Simulation summary

Compound & Space group & System & measured & Functional & Remark & Computed energy band gap [eV] \\
\hline
ordered Ge₀.₇₅Si₀.₂₅O₂ & No. 25 & - & - & HSE06+D3(BJ) & - & 4.36 \\
ordered Hf₀.₅Ti₀.₅S₂ & No. 164 & under biaxial strain of -2% in the (0001) plane & - & revTPSS & doubtful: the gap is so narrow that the bands may be crossed or inverted & 0.06 \\
ordered GaP₀.₅As₀.₅ & No. 156 & in the In₂PAs lattice & unstrained GaP0.5As0.5 (alloy, F-43m): band gap = 2.0 eV (300 K) & HSE06 & - & 0.00 \\
Hf4CoIr3Sb4 & P-43m & - & - & GW (G0W0@PBEsol) & - & 1.45 \\
wurtzite AlN & P63mc & -4.5% biaxial strain in the (11-20) plane, other dimensions held & unstrained AlN (2H, P63mc): band gap = 6.2 eV (direct) & PBE & - & 4.70 \\
2H-SiC & No. 186 & wurtzite starting geometry & band gap = 3.2 eV (2H) & r²SCANh & - & 3.25 \\
CSi₂N₄ & No. 11 & uniaxial [010] strain of -1% & - & HSE06@PBE & - & 3.82 \\
Li₂SbNbO₆ & No. 146 & - & - & HSEsol & - & 4.35 \\
Cs₃As & No. 225 & pressure: 2 GPa & - & HSE06@PBE & - & 1.38 \\
Sn₂GeSeTe₂ & No. 164 & shear strain of +3.6% between the [0001] and [11̄00] directions & - & PBE0 & - & 0.00 \\
TiZr₂C & No. 194 & under biaxial strain of -1.6% in the (0001) plane & - & PBEsol & - & 0.00 \\
cubic Ti₃Sb & - & uniaxial [110] strain of -3% & unstrained Ti3Sb (A15, Pm-3n): band gap = 0 eV (a metal, no gap) & PBEsol & - & 0.00 \\
Co2ZrWO8 & Amm2 & - & - & HSE06 & not the ground state & 2.79 \\
NaGaSSe & P-6m2 & - & - & HSE06 & - & 0.00 \\
MoSe₂ & - & nanosheet, uniaxially strained in-plane by -1.2%, normal to a shortest lattice vector & - & HSE06@PBE & - & 1.97 \\
CsKH₆SnO₆ & No. 146 & - & - & PBEsol & - & 3.52 \\
Mo₃TaS₅Te₃ & No. 6 & under biaxial strain of -3.6% in the (001) plane & - & optB88-vdW & - & 0.00 \\
RbLiTa2O6 & P4/mmm & - & - & HSE06@PBE & - & 3.98 \\
SnTiSr₂O₆ & No. 123 & P4/mmm-ordered, unlike-pair fraction 33% & - & r²SCAN0 & - & 4.53 \\
lonsdaleite (C) & No. 194 & - & C (diamond, Fd-3m): band gap = 5.5 eV (bulk) & GFN1-xTB (tight binding) & - & 5.73 \\
NiPdPtRu & No. 47 & in the FePtPdNi lattice & - & RPBE & - & 0.00 \\
Li₃SbS₄ & No. 217 & - & - & HSE06 & - & 3.01 \\
Na2PF & P-6m2 & at 5 GPa & - & MS2 & - & 0.00 \\
NbLaSr₂O₆ & No. 25 & - & - & HSE06@PBE & - & 3.97 \\
CuEuSrO₄ & No. 107 & - & - & PW91+U & - & 0.00 \\
AlTlSSe & No. 160 & - & - & optB88-vdW & - & 0.00 \\
SnS2 & - & sheet, -0.8% uniaxial strain along a shortest lattice vector & - & HSE06@PBE & - & 2.31 \\
ordered Na₀.₅Li₀.₅C & No. 44 & under biaxial strain of +2% in the (010) plane & - & PBE+D4 & - & 3.65 \\
PbLi₂NP & No. 123 & - & - & PBE & - & 0.00 \\
Ni2GeSi & Pmc21 & - & - & rev-vdW-DF2 & - & 0.00 \\
YNbO4 & P-4m2 & - & YNbO4 (monoclinic fergusonite, C2/c): band gap = 4.56 eV (powder, 300 K, diffuse reflectance) & LAK & - & 2.20 \\
PbPd₂Li & No. 225 & in the LiPd₂Ge lattice & - & LDA & - & 0.00 \\